DFT results

RuLi₂O₃ [C2/m] by HSE06 → calculated band gap 1.67 eV [experiment: RuLi2O3 (monoclinic dimerized honeycomb (valence bond crystal), P21/m): band gap = 0.11 eV (single crystal, 300 K, infrared reflectance with Tauc-Lorentz fit)]
LiPbAuS2 [P2/c] by r2SCAN → calculated band gap 0.82 eV
YCaSb [I4/mmm] by r2SCAN+rVV10 → calculated band gap 0.00 eV
Sr2CaRh3O8 [R3m] by HSE06 → calculated band gap 0.23 eV
InZnIrCa [C2/m] by r2SCAN → calculated band gap 0.00 eV
C13H16O4S [P21] by r2SCAN+rVV10 → calculated band gap 3.89 eV
Co₂Bi₁₁O₂₀ [P1] by r2SCAN+U → calculated band gap 1.35 eV
ErNaCs₂Cl₆ [Fm3̄m] by HSE06 (remark: 4f levels left out) → calculated band gap 6.71 eV
PaCuLiS₃ [P2₁/m] by r2SCAN → calculated band gap 0.22 eV
Pd2Pt3Al3 [Immm] by r2SCAN → calculated band gap 0.00 eV
Ti₃Zn₂O₈ [P6₃mc] by HSE06 → calculated band gap 4.04 eV
GaLiI₃ [P2₁/m] by r2SCAN+rVV10 → calculated band gap 2.71 eV
Pa₃Li₃Se₈ [R3̄m] by r2SCAN+rVV10 → calculated band gap 0.00 eV
K2PaSe3 [C2/m] by HSE06 → calculated band gap 2.52 eV
ordered Ge₀.₃₁₂₅Si₀.₆₈₇₅ [P1] by HSE06 → calculated band gap 1.08 eV
Li6SeBr2Cl2 [C2/m] by HSE06 → calculated band gap 4.69 eV
N₂H₈Se₂ [Amm2] by r2SCAN+rVV10 → calculated band gap 0.75 eV
YSmS₂Cl₂ [Pmm2] by HSE06 (remark: 4f levels left out) → calculated band gap 3.76 eV
Rb2CmNb2O7 [Cmcm] by HSE06 → calculated band gap 0.44 eV
Zr₂ON₂ [Cc] by r2SCAN → calculated band gap 2.42 eV
CdHgAsBr [Pmma] by HSE06 → calculated band gap 2.01 eV
CsCmO2 [P63/mmc] by HSE06 → calculated band gap 3.42 eV
VCoSi [F-43m] by r2SCAN → calculated band gap 0.81 eV
KCO₂N₅ [P2₁/c] by HSE06 → calculated band gap 4.21 eV